| crystal | symmetry | case | theory | remark | bulk modulus [GPa] | lab value |
|---|---|---|---|---|---|---|
| wurtzite MgS | P63mc | - | DFT (PBEsol) | - | 58 | MgS (Fm-3m): bulk modulus = 78.9 GPa |
| La$_2$FeO$_4$ | #69 | - | MACE-MPA-0 (machine-learned potential) | not the ground state; doubtful | 122 | - |
| Sn5SeTe4 | I4/mmm | - | DFT (PBEsol) | - | 48 | - |
| Al3SbAs2 | Imm2 | - | PET-OMat-S (machine-learned potential) | - | 60 | - |
| Hf$_2$AgCd | #99 | - | DFT (PBE) | - | 96 | - |
| hexagonal close-packed palladium | - | - | DFT (PBE) | - | 165 | Pd (Fm-3m): bulk modulus = 195 GPa (corrected for zero-point effects) |
| InAlO$_3$ | #8 | - | MACE-MPA-0 (machine-learned potential) | - | 89 | - |
| Sn$_2$GeSiO$_8$ | #65 | - | MACE-MPA-0 (machine-learned potential) | - | 206 | - |
| Al$_5$Sb$_4$As | #82 | - | DFT (r2SCAN) | - | 59 | - |
| SrCaAsBr | #25 | on the lattice of SrCaAsI | rev-vdW-DF2 | - | 15 | - |
| Ga4P3As | Cm | - | DFT (PBEsol) | - | 81 | - |
| MnGeSeTe | #160 | - | MACE-MPA-0 (machine-learned potential) | not the ground state | 43 | - |
| In$_5$AlP$_6$ | #156 | - | PBEsol+D3(BJ) | - | 73 | - |
| Ga$_2$AlSb$_3$ | #119 | - | DFT (PBEsol) | - | 53 | - |
| Li2TaNbO6 | R-3 | - | MACE-MPA-0+D3(BJ) (machine-learned potential) | - | 147 | - |
| magnesium bismuthide (Mg$_3$Bi$_2$) | #224 | - | PET-OMAD-S (machine-learned potential) | - | 37 | Mg3Bi2 (trigonal CaAl2Si2-type, P-3m1): bulk modulus = 37 GPa (300 K, equation of state fit to powder XRD) |
| Ni | Fm-3m | - | PBE+rVV10L | - | 206 | bulk modulus = 190 GPa (adiabatic) |
| Ti$_4$PtSi$_3$ | #6 | - | SevenNet-l3i5 (machine-learned potential) | - | 151 | - |
| GaAl$_2$P$_3$ | #119 | - | GFN1-xTB (tight binding) | - | 68 | - |
| bct tin | #139 | - | DFT (PBEsol) | - | 56 | bulk modulus = 56.65 GPa (body-centered tetragonal, high-pressure phase, extrapolated to zero pressure, diamond anvil XRD) |
| Mo$_6$GaSb | #200 | - | PET-OMAD-S (machine-learned potential) | - | 231 | - |
| PtCoGeSi | #31 | - | PET-OMat-S (machine-learned potential) | - | 165 | - |
| In5PAs3Sb | Cm | - | PET-MAD-S 1.6 (machine-learned potential) | - | 55 | - |
| InAl$_3$O$_6$ | #146 | - | DFT (PBEsol) | - | 214 | - |
| TlAlPAs | Pmn21 | - | DFT (PBEsol) | - | 63 | - |
| In$_4$Si$_3$O$_{12}$ | #220 | - | MACE-MPA-0 (machine-learned potential) | - | 73 | - |
| HfZrTiN3 | P3m1 | - | PET-MAD-S 1.6 (machine-learned potential) | - | 221 | - |
| RuNiCoAl$_2$ | #107 | - | MACE-MPA-0 (machine-learned potential) | - | 164 | - |
| Cd$_5$S$_2$Se$_2$Te | #119 | - | PET-OMat-S (machine-learned potential) | - | 45 | - |
| B4SbP3 | P-43m | - | DFT (PBEsol) | - | 148 | - |
| HfZrN$_2$ | #156 | - | PET-OMAD-S (machine-learned potential) | - | 235 | - |
| HfSiS | #129 | - | PET-OMat-S (machine-learned potential) | - | 132 | - |